| Compound | Symmetry | System | Theory | Result | measured |
|---|---|---|---|---|---|
| Cu5Ni | P-3m1, #164 | (11-20) slab, 6.3 Å slab | r2SCAN+rVV10 | vacuum work function 4.50 eV | - |
| tetragonal BaO2 | I4/mmm | Gd substituting for Ba, 1 in 8 | PBEsol | a-axis length 3.791 Å; lattice constant c 6.649 Å; average bond length at the dopant site (10 nearest neighbors) 2.569 Å; ΔV_atom/V_atom -0.638 % | - |
| PdCu2SiTe4 | I-42m, #121 | neutral Si vacancy defect (v_Si), 32-atom supercell, referenced to the pure elements | PBEsol | formation energy E_f 1.25 eV | - |
| CdK2Rb2P2 | R-3m, #166 | - | r2SCAN+D3(BJ) | calculated band-gap energy 1.10 eV | - |
| Ag6Au7 | R-3m, #166 | - | PET-OMat-S (machine-learned potential) | formation energy per atom 0.00 eV atom⁻¹ | - |
| Sr2Pd4Ga3Al | P-4m2 | neutral Pd-on-Ga antisite (4-fold site), 40-atom cell | r2SCAN | mean density of states in a window of roughly ±0.4 eV centred on E_F 0.481 states/eV per atom | - |
| TiCuTlTe3 | P2_1/m, #11 | (010) slab, 3.9 Å slab | PBEsol+DMFT | calculated band-gap energy 0.71 eV | - |
| ordered Cd0.75Zn0.25S0.75Se0.25 | Cm, #8 | (010) slab, 4.1 Å slab | HISS | electron affinity 3.27 eV | - |
| Ga2La2Mg | - | thin film exposing the (100) face, slab thickness of about 8 Å, indexed in the ordered cell, Ga atoms nearest the surface replaced with Al | PBEsol | calculated band-gap energy 0.00 eV | - |
| RhTiGe | - | thin film exposing the (11-20) face, slab thickness of about 9 Å, indexed in the ordered cell, Rh atoms nearest the surface replaced with Ir | BEEF-vdW | vacuum work function 4.76 eV | - |
| MoCsO3 | P2_1/m, #11 | (110) slab, 8.0 Å slab | BLYP | electron affinity 2.22 eV | - |
| BeNaSb | P6_3/mmc, #194 | - | r2SCAN | volume per atom 23.1 Å³ per atom | volume 23.10 Å³/atom (diffraction) |
| PbAg2GeS4 | Ama2, #40 | substitutional Br on the S site (Br_S) (site 3 of 3), with 4.17% bromine | r2SCAN | a-axis length 10.31 Å; unit-cell parameter b 10.40 Å; lattice constant c 6.907 Å; average bond length at the dopant site (3 nearest neighbors) 2.798 Å; ΔV_atom/V_atom 1.431 % | - |
| Sc2YLa3O9 | Cm, #8 | neutral Sc vacancy defect (v_Sc) (4-fold site), 45-site supercell | HSE06 | calculated largest gap near E_F 2.605 eV; calculated E_LUMO − E_HOMO 2.465 eV; net spin magnetization integrated over the cell 1 μ_B; largest on-site spin moment 0.576 μ_B | - |
| BaAuGa | P213 | (001) surface, 6.9 Å film | HSE06 | electron affinity 2.73 eV | - |
| WTaO4 | Pmn2_1, #31 | (100) slab, 5.5 Å slab | PBEsol | electron affinity 3.92 eV | - |